r2SCAN run on Cu15Si4 (I-43d) finished: total magnetic moment per atom = 0.0 μB/atom
r2SCAN run on orthorhombic MgSn2O3 (Pnma) finished: formation energy = -1.8 eV/atom
HSE06 run on monoclinic La2O2(O2) (C2/m) finished: calculated direct gap E_g^dir = 5.39 eV, calculated band gap including spin-orbit coupling = 5.18 eV, ρ = 6.14 g/cc, energy above the lowest-energy combination of other phases = -44 meV atom⁻¹
r2SCAN+D4 run on hexagonal TbHg2 (P6/mmm) (remark: 4f moments left out; the magnetic order is undecided) finished: total magnetic moment per atom = 0.1 μB/atom
HSE06 run on β-Li3TaO4 (C2/c) finished: mean atomic volume = 9 A^3/atom [observed: volume = 9.39 Å³/atom (diffraction)]
r2SCAN run on Sc2CoIn (Fm-3m) finished: mean atomic volume = 19 A^3/atom
r2SCAN run on tetragonal ScZr4N5 (I4/m) finished: ρ = 6.69 g/cc, energy above the lowest-energy combination of other phases = 5 meV atom⁻¹, cohesive energy per atom = 7.08 eV/atom, DOS(E_F) = 0.29 per eV per atom
r2SCAN run on Al2SnO4 (Ama2), gap: HSE06, wavelength: 589, thickness: 500 finished: calculated Kane energy parameter of the lowest vertical band-to-band transition = 2.32 eV
r2SCAN run on β-Ta2H finished: mean atomic volume = 13 A^3/atom
r2SCAN run on orthorhombic SrTa8O14 (Pbam) finished: formation energy = -2.8 eV/atom
r2SCAN+rVV10 run on Bi16O25 (I-42m) finished: ρ = 9.35 g/cc, energy above the lowest-energy combination of other phases = 47 meV atom⁻¹, cohesive energy per atom = 4.01 eV/atom
r2SCAN run on Li8RhO6 (R-3) finished: ρ = 3.40 g/cc, energy above the lowest-energy combination of other phases = 9 meV atom⁻¹, cohesive energy per atom = 4.15 eV/atom
HSE06, on the structure from r2SCAN+U, of the electrons alone, at long wavelengths run on orthorhombic NaGdTi2O6 (Pmn2_1) finished: birefringence = 0.067, n = 2.255
rev-vdW-DF2 run on hexagonal Te2Se (P6_3mc) finished: ρ = 6.17 g/cc, energy above the lowest-energy combination of other phases = 45 meV atom⁻¹
DD-RSH-CAM with spin-orbit coupling run on chalcopyrite MgSnAs2 (I-42d) finished: calculated E_gap = 1.4 eV
r2SCAN run on monoclinic NaGeTaO5 (C2/c) finished: pressure dependence of the mean index of refraction d⟨n⟩/dP = 3.07 10⁻³ per GPa, largest stress-optical coefficient = 10.28 per TPa, maximum acousto-optic figure of merit M_2 for longitudinal waves = 3.30 10⁻¹⁵ s³/kg, largest Brillouin scattering figure of merit n⁷p²/ρv = 106.8 10⁻⁹ m² s/kg